First-principles data

Crystal & Symmetry & System & Functional & Remark & Result & lab value \\
\hline
HfZrTa2Te8 & P2/m & -2.4% uniaxial strain along [010] & r²SCAN+D3(BJ) & - & unit-cell edge length a 6.661 angstrom; unit-cell parameter b 3.741 angstrom; cell parameter along the c axis 13.65 angstrom; volumetric mass density 8.067 g/cm3; average nearest-neighbor distance ⟨d$_{NN}$⟩ 2.828 angstrom; shortest Hf–neighbor distance in the first coordination shell 2.844 angstrom & - \\
Y2ScInN4 & C2/m & +1.2% uniaxial strain along [001] & r²SCAN0 & - & calculated band gap 2.92 eV & - \\
tetragonal HfZr$_2$GeO$_8$ & P$\bar{4}$m2, no. 115 & - & HSE06@PBE & - & calculated band gap 2.44 eV & - \\
rhombohedral GaSnC$_2$ & R$\bar{3}$m, no. 166 & at 7.5 GPa & SevenNet-l3i5 (machine-learned potential) & - & V/N 11.9 A^3/atom & - \\
Ni3AuCu2Sn2 & Pm & +2.4% biaxial strain in the (001) plane & revPBE & - & V/N 15.3 A^3/atom & - \\
In3GaO6 & R3 & - & HSE06@PBE & - & calculated band gap 2.64 eV & - \\
2H-WSe$_2$ & - & - & PBE0 & - & calculated direct gap E$_g$,dir 2.903 eV & smallest direct gap 1.69 eV (as the energy of the A exciton, extrapolated to 0 K, by reflectance contrast spectroscopy, on a flake 20 nm thick) \\
hexagonal Mg$_4$SeTe$_3$ & P$\bar{6}$m2, no. 187 & on the lattice of Mn4SeTe3 & DFT-PBEsol & - & calculated direct gap E$_g$,dir 0.701 eV & - \\
rock-salt PbTe & Fm$\bar{3}$m, no. 225 & -1.5% uniaxial strain along [111] & DFT-PBE & - & E$_{strained}$ − E$_{unstrained}$ 0.929 meV/atom; uniaxial stress (tension positive) -0.556 GPa & - \\
cubic KTaO$_3$ & - & - & DFT-r2SCAN & - & calculated band gap 2.58 eV & band gap 3.5 eV (powder, diffuse reflectance) \\
orthorhombic InAg$_3$O$_2$ & Cmce, no. 64 & -0.5% biaxial strain in the (100) plane & PBE+D3(BJ) & - & DOS within ~0.4 eV of E$_F$ 0.118 states/eV per atom & - \\
tetragonal CdSn$_3$O$_4$ & P4mm, no. 99 & on the lattice of MgSn3O4 & LAK & doubtful: the gap is so narrow that the bands may be inverted & reciprocal of the direction-averaged inverse hole effective mass 0.687 mₑ & - \\
monoclinic LaVS$_4$ & P2/m, no. 10 & on the lattice of LaVSe4 & r²SCAN+D3(BJ)-ATM & - & calculated band gap 0.00 eV & - \\
hexagonal Sc$_3$Ru$_2$ & P6$_3$/m, no. 176 & - & PET-MAD-S 1.6 (machine-learned potential) & - & single-crystal elastic constant C44 28.44 GPa; Poisson's ratio (Hill) 0.370; v$_L$ (polycrystal) 5.007 km s⁻¹; shear sound speed (polycrystalline) 2.274 km s⁻¹; Debye temperature from elastic constants 282.1 K & - \\
tetragonal InNbO$_4$ & P$\bar{4}$m2, no. 115 & at 6 GPa & DFT (LDA) & - & reciprocal of the direction-averaged inverse hole effective mass 1.495 mₑ & - \\
rhombohedral Na$_2$Mn$_3$TaO$_8$ & R$\bar{3}$m, no. 166 & - & DFT-PBEsol & not the ground state & V/N 11.8 A^3/atom & - \\
orthorhombic Ag$_3$Cu$_3$Al$_2$ & Pmm2, no. 25 & - & PBE+SOC & doubtful: it includes the strain energy of another functional's geometry & formation energy from the elements -0.02 eV atom⁻¹ & - \\
hexagonal MoWS$_2$Te$_2$ & P$\bar{6}$m2, no. 187 & - & MACE-MPA-0+D3(BJ) (machine-learned potential) & without LO-TO splitting & highest-frequency Γ mode without LO–TO splitting 404 cm⁻¹ & - \\
orthorhombic Pb$_2$ZrTiO$_6$ & Amm2, no. 38 & -1% uniaxial strain along [100] & DFT-PBEsol & doubtful & reciprocal of the direction-averaged inverse hole effective mass 0.552 mₑ & - \\
tetragonal NaLaMn$_2$O$_6$ & P4/mmm, no. 123 & -1.6% uniaxial strain along [110] & DFT-PBEsol & not the ground state & V/N 10.6 A^3/atom & - \\
trigonal NiPbS$_2$ & P$\bar{3}$m1, no. 164 & - & MACE-MPA-0 (machine-learned potential) & doubtful: it relaxed to a cell whose proportions differ from the given one's by over 8% & V/N 19.2 A^3/atom & - \\
orthorhombic CSi$_{11}$ & Pmm2, no. 25 & - & DFT-PBE & - & volumetric mass density 2.394 g/cm3; average nearest-neighbor distance ⟨d$_{NN}$⟩ 2.217 angstrom; unit-cell edge length a 3.734 angstrom; unit-cell parameter b 11.31 angstrom; cell parameter along the c axis 5.273 angstrom; ⟨d$_{NN}$⟩ (C site, 4-fold coordination) 2.037 angstrom & - \\
rutile VO$_2$ & P4$_2$/mnm, no. 136 & - & DFT-PBEsol & - & V/N 9.7 A^3/atom & volume 9.77 Å³/atom (diffraction) \\
monoclinic TaNbO$_5$ & Pm, no. 6 & +0.75% uniaxial strain along [001] & DFT-PBE & doubtful: the cell's symmetry or starting geometry may have kept it from a lower structure & effective mass of electrons 0.48 mₑ & - \\
tetragonal LuBiAl$_2$O$_6$ & P4/mmm, no. 123 & at 5 GPa & DFT-PBE & - & V/N 10.2 A^3/atom & - \\
Ir2CoNi5Si8 & Pm & -1% uniaxial strain along [010] & MACE-MPA-0 (machine-learned potential) & - & V/N 12.7 A^3/atom & - \\
tetragonal RbAg$_2$SbTe$_4$ & I$\bar{4}$2m, no. 121 & - & DFT (LDA) & doubtful & DOS within ~0.2 eV of E$_F$ 0.174 states/eV per atom & - \\
Co2PtNi & R3m & - & MACE-MPA-0 (machine-learned potential) & - & bulk modulus B 209 GPa & - \\
Heusler ZnCo$_2$Ge & - & on the lattice of FeCo2Ge & SevenNet-0 (machine-learned potential) & - & lowest zone-center optical phonon frequency (negative if imaginary) 154.9 cm⁻¹ & - \\
monoclinic Ge$_3$Sn & P2/m, no. 10 & - & PET-OMat-S (machine-learned potential) & - & V/N 27.0 A^3/atom & - \\
Ga2AlInO6 & R3 & -3% biaxial strain in the (0001) plane, other dimensions held & DFT-PBE & - & E$_{strained}$ − E$_{unstrained}$ 32.15 meV/atom; direction-averaged in-plane stress σ$_{ip}$ (positive for tension) -17.10 GPa & - \\
osbornite (TiN) & - & +2.4% biaxial strain in the (111) plane, other dimensions held & DFT (LDA) & - & calculated band gap 0.00 eV & unstrained TiN (rock-salt (B1), Fm-3m): band gap 0 eV (a metal, no gap) \\